crystal; symmetry; method; energy of formation [eV/atom]; observed
hexagonal MnNiGa; P63/mmc; r2SCAN; -0.4; -
cubic MoAg3Te4; P-43m; r²SCAN+rVV10; 0.0; -
Al2SiSe; I-42d; r²SCAN+rVV10; -0.4; -
orthorhombic CoHfSi3; Cmmm; r2SCAN; -0.5; -
cubic ZnSO4 (zinc sulfate); F-43m; r2SCAN; -1.5; ZnSO4 (Pnma): formation enthalpy -983 kJ/mol (powder, standard thermochemical table)
orthorhombic Ni5Mn3; Cmmm; r2SCAN; -0.2; -
monoclinic SnPdY2; P21/m; r²SCAN+rVV10; -0.9; -
cubic AlCo6Sc12; Im-3; r2SCAN; -0.2; -